Calculated properties

Q: What does DFT (r2SCAN) give for HfIrAs in Pnma?
A: The E_form is -0.9 eV per atom.

Q: What does DFT (r2SCAN) give for La2NiCrO6 in P-1?
A: The E_form is -2.8 eV per atom.

Task: estimate the DFT (r2SCAN) result for BaCaNH in P4/nmm.
Answer: average volume per atom 20 A^3/atom

Task: estimate the hybrid DFT (HSE06) result for Sm4Fe3GeO12 in R-3.
Answer: theoretical density 7.47 g/cm3 and energy relative to competing phases 81 meV/atom

Q: What does DFT (r2SCAN) give for Mn3Fe5As4 in P4mm?
A: The E_form is -0.2 eV per atom.

Task: estimate the DFT (r2SCAN) result for Cd2SiS4 in I-42m.
Answer: average volume per atom 25 A^3/atom

Q: What does r2SCAN+U fit to orders, mean field give for iron(III) oxyfluoride (FeOF) in Pca21 (transition: Néel)?
A: The Néel temperature in the mean-field approximation from a fit to the energies of magnetic configurations is 773 K.

Q: What does r2SCAN+D3 give for Y3AlC3 in Pmma?
A: The average volume per atom is 18 A^3/atom.

Q: What does r2SCAN+U+rVV10 give for rubidium nickel trichloride (RbNiCl3) in Pm-3m?
A: The maximum local magnetic moment is 1.64 μB, the saturation magnetization is 0.00 T and the min(E_non-FM) − E_FM is -137 meV per magnetic atom.
When RbNiCl3 (P63/mmc) is measured, the ordered moment is 1.3 μB (for Ni, neutron diffraction).

Task: estimate the DFT (r2SCAN) result for YNi3B2 in P6/mmm.
Answer: computed bandgap energy 0.0 eV

Q: What does hybrid DFT (HSE06) give for Ba2TaMoO6 in P4/mmm?
A: The computed bandgap energy is 0.0 eV.

Task: estimate the DFT (r2SCAN) result for sodium cyanate (NaOCN) in R3m.
Answer: average volume per atom 14 A^3/atom
Experiment gives it a volume of 13.93 Å³/atom (diffraction).

Task: estimate the r2SCAN+rVV10 result for (H3O)UO2(PO4) in P21/c.
Answer: theoretical density 4.18 g/cm3, energy relative to competing phases -21 meV/atom and cohesion energy 5.24 eV per atom

Task: estimate the DFT (r2SCAN) result for 4H-barium rhodate.
Answer: theoretical density 6.94 g/cm3, energy relative to competing phases 15 meV/atom, cohesion energy 5.05 eV per atom and total density of states (TDOS) at E_F 0.49 per eV per atom

Q: What does r2SCAN+U give for NiAlF6 in P4/mmm?
A: The theoretical density is 3.39 g/cm3, the energy relative to competing phases is 76 meV/atom and the total density of states (TDOS) at E_F is 0.10 per eV per atom.

Task: estimate the r2SCAN+rVV10 result for Tl2ReO2F4 in C2/m.
Answer: average volume per atom 16 A^3/atom

Task: estimate the DFT (r2SCAN) result for EuYbAg2Sb2 in P3m1.
Answer: bulk modulus B 52 GPa

Task: estimate the DFT (r2SCAN) result for Pd3Bi in Pmma.
Answer: E_form -0.2 eV per atom

Q: What does r2SCANh give for BaPa2O6 in Pnma?
A: The E_form is -3.8 eV per atom.

Q: What does a study of an altermagnet's splitting in HSE06 (with r2SCAN's k-mesh correction) give for Na2FeO2(OH) in Cc (remark: from a coarse k-mesh)?
A: The HSE06-calculated average altermagnetic (AM) splitting of opposite-spin bands is 0.044 eV.

Task: estimate the DFT (r2SCAN) result for PbTaSe2 in P-6m2.
Answer: E_form -0.8 eV per atom

Q: What does PBE0 give for NiRhF7 in P-1?
A: The DFT-PBE0 energy gap E_g is 1.71 eV.

Task: estimate the PBEsol+DMFT at 600 K result for La2Mn2O3Se2 in I4/mmm.
Answer: spectral weight on magnetic ions normalised to the total at the poorer edge of the DMFT energy gap, assigned 0 if there is no gap or a broad band sets it 24 %

Q: What does DFT (r2SCAN) give for NiFeCr4S8 in P2/m?
A: The E_form is -0.9 eV per atom.

Task: estimate the DFT (r2SCAN) result for CaNi2Si3 in I4/mmm.
Answer: E_form -0.5 eV per atom

Task: estimate the DFT (r2SCAN) result for Fe2UO6 in C2/m.
Answer: total magnetic moment per atom 0.0 μB per atom

Q: What does r2SCAN+U give for YMnFeO4 in R3m?
A: The maximum local magnetic moment is 4.04 μB, the saturation magnetization is 0.00 T and the min(E_non-FM) − E_FM is -128 meV per magnetic atom.

Q: What does r2SCAN+rVV10 give for CsMnIO6 in P312?
A: The computed bandgap energy is 2.5 eV.

Q: What does DD-r2SCANH give for B2PS in P-3m1?
A: The lowest direct band-to-band transition energy minus band gap in DD-r2SCANH is 1.47 eV.

Q: What does hybrid DFT (HSE06) give for Ra2LaReO6 in Fm-3m?
A: The maximum local magnetic moment is 0.89 μB, the saturation magnetization is 0.00 T and the min(E_non-FM) − E_FM is -16 meV per magnetic atom.

Q: What does r2SCAN+rVV10 give for CuCoTe4 in P21/c?
A: The average volume per atom is 22 A^3/atom.

Task: estimate the DFT (PBEsol) result for PbTi2SnO6 in Pmm2.
Answer: average volume per atom 13 A^3/atom